TiZnPb2 (space group P4/mmm); DFT-PBEsol; mean atomic volume 21.3 Å3/atom
trigonal Ni1 O9 Sb2 Sr3 (space group P-3m1, No. 164); DFT-PBEsol; mean atomic volume 12.6 Å3/atom
trigonal Cs1 K1 Se1 Te1 (space group P3m1, No. 156), ε_[11-20] = +1.2%, uniaxial; DFT (LDA); mean atomic volume 39.6 Å3/atom
trigonal Hf1 Mo2 N4 Nb1 (space group P-3m1, No. 164), P-3m1 atomic arrangement with 33% mixed pairs; DFT-r2SCAN; mean atomic volume 10.6 Å3/atom
monoclinic Hg2 S1 Se5 Zn4 (space group Cm, No. 8); PET-MAD-S 1.6 (machine-learned potential); mean atomic volume 24.3 Å3/atom
tetragonal magnesium hexafluorozirconate (space group P4/mmm, No. 123), biaxially strained by +1.6% in the (001) plane; DFT-PBEsol; mean atomic volume 17.2 Å3/atom
hexagonal Cu1 Hf1 In1 (space group P-62m, No. 189), biaxially strained by +1% in the (0001) plane; DFT-r2SCAN; mean atomic volume 18.1 Å3/atom
SrV10O15 (space group Cmce), +3% uniaxial strain along [010]; DFT-PBEsol; mean atomic volume 9.8 Å3/atom [measured: unstrained SrV10O15 (Cmce): volume 10.29 Å³/atom (diffraction)]
tetragonal Ge1 Ni3 Ru3 Si5 (space group P4mm, No. 99); DFT-PBEsol; mean atomic volume 12.4 Å3/atom
AuInS2 (space group P42/m), +0.5% biaxial strain in the (001) plane; DFT-PBEsol (remark: doubtful: it relaxed to a cell whose proportions differ from the given one's by over 8%); mean atomic volume 29.1 Å3/atom
rhombohedral Al1 As3 Ga3 Sb1 (space group R3m, No. 160), biaxially strained by +2.4% in the (0001) plane; PET-OMat-S+D3(BJ) (machine-learned potential); mean atomic volume 25.2 Å3/atom
MnCo2InN (space group P4/mmm); DFT-r2SCAN (remark: doubtful); mean atomic volume 11.8 Å3/atom
orthorhombic Al2 Cu1 Ir1 (space group Cmme, No. 67), at 1.5 GPa; r²SCAN+SOC; mean atomic volume 13.2 Å3/atom
Sn2GePb (space group P-6m2); PET-OMAD-S (machine-learned potential); mean atomic volume 33.1 Å3/atom
cubic Ag1 Ta1 (space group Pm-3m, No. 221); DFT-PBEsol; mean atomic volume 17.2 Å3/atom
C (space group R-3m), +1% uniaxial strain along [0001]; rVV10; mean atomic volume 9.2 Å3/atom [measured: unstrained C (Fd-3m): volume 5.67 Å³/atom (diffraction)]
rhombohedral Ca1 I3 In1 (space group R3m, No. 160); AM05; mean atomic volume 47.6 Å3/atom
rhombohedral La3 S4 (space group R-3m, No. 166); rVV10; mean atomic volume 28.7 Å3/atom [measured: La3 S4 (I-43d): volume 23.76 Å³/atom (diffraction)]
tetragonal N5 Ti1 Y4 (space group I4/m, No. 87); DFT-r2SCAN; mean atomic volume 13.5 Å3/atom
rhombohedral Rb1 Se2 Yb1 (space group R-3m, No. 166), biaxially strained by -0.5% in the (0001) plane; DFT-PBEsol (remark: doubtful: two programs disagree under PBEsol); mean atomic volume 29.5 Å3/atom
tetragonal Co5 Mg1 Zr4 (space group P4/mmm, No. 123); EAM (force field); mean atomic volume 16.3 Å3/atom
trigonal Mo3 S7 Te1 Zr1 (space group P3m1, No. 156); r²SCAN+D3(BJ); mean atomic volume 19.7 Å3/atom
tetragonal Mg4 Mn1 Pd5 (space group P4/mmm, No. 123); DFT-r2SCAN (remark: not the ground state); mean atomic volume 15.6 Å3/atom
FePt3 (space group P4/mmm); PET-OMat-S (machine-learned potential); mean atomic volume 14.9 Å3/atom [measured: FePt3 (Pm-3m): volume 14.42 Å³/atom (diffraction)]